Computed values

[PBEsol] Pt8Cu (I4/mmm): lattice parameter along the a axis = 8.240 Å, lattice parameter c = 3.888 Å
[r2SCAN] VMo8 (100) (I4/mmm), 9.3 Å film: vacuum work function = 4.0 eV
[LDA] B20 NiSi (P213): density of electronic states g(E) within roughly 0.4 eV on either side of the Fermi level = 0.358 states/eV per atom
[AM05] CaRh3Sn2 (P6mm): density of electronic states g(E) within roughly 0.4 eV on either side of the Fermi level = 0.531 states/eV per atom
[PET-MAD-S 1.6 (machine-learned potential)] Nb2GaC MAX phase (P63/mmc), silicon substituting for carbon, 1 in 8: substitutional energy = 3.0 eV
[r2SCAN] ScInN2 (Pmc21), neutral nitrogen-site vacancy (site 2 of 2), 32-atom cell, from the pure elements: formation energy E_f = 2.7 eV
[r²SCAN+D3(BJ)] ZrSe5 (Cmcm): theoretical E_gap = 0.0 eV
[PBEsol] Sr2GeS4 (P21/m), Lu substituting for Sr (site 2 of 2), 1 in 8: substitutional energy = 1.6 eV
[r2SCAN] Tl3GaS4 (I422): E_form = -0.2 eV per atom
[HSE06+D3(BJ)] TaNbW2S8 (P-6m2), neutral Ta vacancy, 48-atom cell, from the pure elements (remark: doubtful: it includes the strain energy of another functional's geometry): formation energy E_f = 6.5 eV
[HSE06] CaInVF6 (P312), neutral hydrogen in an interstitial position, 27-atom cell (remark: doubtful): theoretical largest Eg near the Fermi energy = 1.746 eV
[BEEF-vdW] Au2ZnAgPd4In4 (Cm): E_form = -0.3 eV per atom
[HSEsol] In3GaPAs3 (Cm), (010) surface, 8.4 Å film: valence band maximum below the vacuum level = 5.5 eV
[HSE06] CaMnF6 (C2/m): V/N = 16 Å^3/atom
[SevenNet-0 (machine-learned potential)] Hf4CoZn (P4/mmm): bulk modulus B0 = 116 GPa
[HSE06] TlO3Cl (11-20) (R3m), 6.0 Å film: specific surface energy = 0.1 J/m^2
[optB88-vdW] WMo3S2Te6 (Pm), Nb substituting for Mo (site 3 of 3), 1 in 6: density of electronic states g(E) within roughly 0.4 eV on either side of the Fermi level = 0.331 states/eV per atom
[r²SCAN+D3(BJ)-ATM] CaBi2O4 (001) (C2/m), 12.2 Å film: specific surface energy = 0.4 J/m^2
[vdW-DF3-opt2] Ta2Ge (101) (I4/mcm), 10.0 Å film (remark: doubtful: it includes the strain energy of another functional's geometry): specific surface energy = 2.3 J/m^2
[r²SCAN+SOC] Y3Ir (010) (Pnma), 9.2 Å film: vacuum work function = 2.9 eV
[r2SCAN] L12 Pt3In (Pm-3m), titanium substituting for indium, 1 in 8: density of electronic states g(E) within roughly 0.4 eV on either side of the Fermi level = 0.621 states/eV per atom
[SevenNet-0 (machine-learned potential)] NbNiSi (Pnma): E_form = -0.7 eV per atom
[PBEsol] HfNb2TiO8 (Pm), F substituting for O (site 1 of 8), 1 in 16: substitutional energy = 1.1 eV
[PBEsol] Y5Ga2Sn (Fmmm), neutral tin antisite on the gallium site, 32-atom cell, from the pure elements (remark: doubtful: it relaxed to a cell whose proportions differ from the given one's by over 8%): formation energy E_f = -0.3 eV
[HSEsol] Zr2PtSi2Ge (100) (Pmn21), 8.1 Å film: vacuum work function = 4.2 eV
[vdW-DF3-opt1] Sr4GaSi3 (Pmm2) (remark: doubtful: the average over energy may be far from the value at the Fermi level itself, and can even change the other way): density of electronic states g(E) within roughly 0.4 eV on either side of the Fermi level = 0.430 states/eV per atom
[MACE-MPA-0 (machine-learned potential)] columbite-type SnO2, lithium substituting for tin, 1 in 16: substitutional energy = 4.3 eV
[HISS] Cd3S2Te (P63mc): theoretical lowest direct bandgap = 1.157 eV
[MS2] Ca2ScCuO6 (Fm-3m) (remark: doubtful: it includes the strain energy of another functional's geometry): E_form = -2.1 eV per atom
[HSE06] CaLa2Te3, thin (10-10)-oriented layer, about 12 Å thick ({211} on the underlying cubic axes): vacuum work function = 3.1 eV
[HSE06] ZnSe (Cm): theoretical largest Eg near the Fermi energy = 2.448 eV, theoretical ε(lowest unoccupied) − ε(highest occupied) = 2.448 eV; vs experimental value: ZnSe (F-43m): band gap = 2.82 eV
[r2SCAN] BaLaNi2As2 (P-3m1), (11-20) surface, 4.1 Å film: vacuum work function = 3.4 eV